HfTiIr2 in P4/mmm, 1 + 1 superlattice
functional: r2SCAN
energy of formation: -0.97 eV/atom

α-germanium monosulfide
functional: revM06
theoretical band gap: 3.19 eV
lab value: band gap 1.69 eV (orthorhombic layered alpha-GeS, 0 K, optical absorption)

ZrSnGe₂O₈ in Cmmm, superlattice with 2/2 periodicity
functional: HSE06
density: 6.164 g/cm³
mean distance to the nearest neighbour: 1.924 Å
lattice constant a: 6.472 Å
lattice constant b: 6.604 Å
lattice constant c: 12.18 Å
mean distance from Sn to its 6 nearest neighbours: 2.050 Å

MnSeTe, ultrathin sheet, parallel-stacked bilayer, Se on top of Mn
functional: rVV10
net moment: 0.98 μB/atom

Ti₂SeS in P6̄m2, superlattice with 3/3 periodicity
functional: N12
volume: 15.0 Å³/atom

SnSeS in P3m1, superlattice with 4/4 periodicity
functional: HSE06+D3
volume: 25.1 Å³/atom

intermetallic Ti₆AgAu in Pm3̄, superlattice with 1/1 periodicity
functional: PET-OMAD-S (machine-learned potential)
shear modulus (Hill average): 66.52 GPa
Young's modulus (Hill average): 169.8 GPa
highest zone-centre vibration of the computed cell: 281.8 cm⁻¹
Poisson's ratio (Hill average): 0.276
longitudinal speed of sound in a polycrystal: 5.313 km/s
transverse speed of sound in a polycrystal: 2.954 km/s

Zr₂TiSnS₂Se₆ in Cm, superlattice with 2/2 periodicity
functional: HSE06+D3(BJ)
energy of formation: -1.22 eV/atom

FeCo3Al2 in P4/mmm
functional: r²SCAN-L
net moment: 0.85 μB/atom

intermetallic Nb₂Fe in I4/mmm
functional: MS-B86bl
net moment: 0.28 μB/atom

SnPbO₂ (tin lead oxide) in Pbcm, superlattice with 2/2 periodicity
functional: rev-vdW-DF2
volume: 19.0 Å³/atom

Pb₂Hg₂S₃Se in R3m
functional: PBEsol
volume: 23.5 Å³/atom

Mo6MgCd in P-4m2, 2 + 2 superlattice
functional: PBEsol
volume: 15.7 Å³/atom

Cd2HgSe2Te in Imm2
functional: r2SCAN
mean electron mass: 0.04 m_e

V₂CoNiSi₂ (vanadium cobalt nickel silicide) in P6̄m2, superlattice with 1/1 periodicity
functional: PET-OMat-S (machine-learned potential)
shear modulus (Hill average): 73.40 GPa
Young's modulus (Hill average): 196.3 GPa
highest zone-centre vibration of the computed cell: 385.6 cm⁻¹
Poisson's ratio (Hill average): 0.337
longitudinal speed of sound in a polycrystal: 6.839 km/s
transverse speed of sound in a polycrystal: 3.390 km/s

Y₂SiGe in Amm2, superlattice with 1/1 periodicity
functional: r2SCAN
mean distance from Ge to its 2 nearest neighbours: 2.583 Å

Ni₃GeTe₂, ultrathin sheet
functional: rVV10
density of states within about 0.2 eV of the Fermi level: 0.634 states/eV per atom

TiCoGe (titanium cobalt germanide) in Pnma
functional: r2SCAN
volume: 13.6 Å³/atom

PbSeS in P2₁2₁2, superlattice with 2/2 periodicity
functional: r²SCANh
theoretical band gap: 1.11 eV

HfTiSeTe3 in Pm
functional: r²SCAN+D3(BJ)
volume: 27.7 Å³/atom

Zr₂WSiGe in P2/m, superlattice with 4/4 periodicity
functional: MGGAC
density of states within about 0.4 eV of the Fermi level: 0.321 states/eV per atom

intermetallic Nb₂Ir₃Ru₃ in P6̄m2, superlattice with 1/1 periodicity
functional: MACE-MPA-0 (machine-learned potential)
bulk modulus: 324 GPa

intermetallic Ta₃Ru in Cmcm
functional: PBEsol
density of states within about 0.4 eV of the Fermi level: 0.571 states/eV per atom

TaNb in R-3m
functional: r²SCAN-L
theoretical band gap: 0.00 eV

MoSi2-type Au₂Al
functional: optPBE-vdW
theoretical band gap: 0.00 eV
lab value: Au2Al (phase not stated): band gap 0 eV (metallic, no gap)

In₂BiAs (indium bismuth arsenide) in P4̄m2
functional: PET-MAD-S 1.6 (machine-learned potential)
volume: 33.1 Å³/atom

A15 Mo3Ga in Pm-3n
functional: r²SCAN+SOC
energy of formation: -0.19 eV/atom
lab value: formation enthalpy -66.4 kJ/mol (powder, high-temperature direct synthesis calorimetry)

intermetallic Fe₄Pt₆CoNi in P4/mmm, superlattice with 2/2 periodicity
functional: EAM (force field)
volume: 12.8 Å³/atom

NbMoCN in P6̄m2, superlattice with 4/4 periodicity
functional: vdW-DF
energy of formation: -0.55 eV/atom

intermetallic HfAuGa in F4̄3m
functional: PET-MAD-S 1.6 (machine-learned potential)
shear modulus (Hill average): 32.93 GPa
Young's modulus (Hill average): 91.07 GPa
elastic constant C11: 153.7 GPa
elastic constant C12: 117.5 GPa
elastic constant C44: 49.10 GPa
highest zone-centre vibration of the computed cell: 173.1 cm⁻¹

perovskite strontium germanate
functional: HSE06
density: 6.319 g/cm³
mean distance to the nearest neighbour: 2.056 Å
lattice constant a: 3.797 Å
mean distance from Sr to its 12 nearest neighbours: 2.685 Å
lab value: SrGeO3 (triclinic, P-1): density 4.47 g/cm³ (direct density measurement)

MnCu₄ZnInGa in P4mm, superlattice with 2/2 periodicity
functional: MACE-MPA-0 (machine-learned potential)
remark: doubtful: it relaxed to a cell whose proportions differ from the given one's by over 8%
volume: 14.2 Å³/atom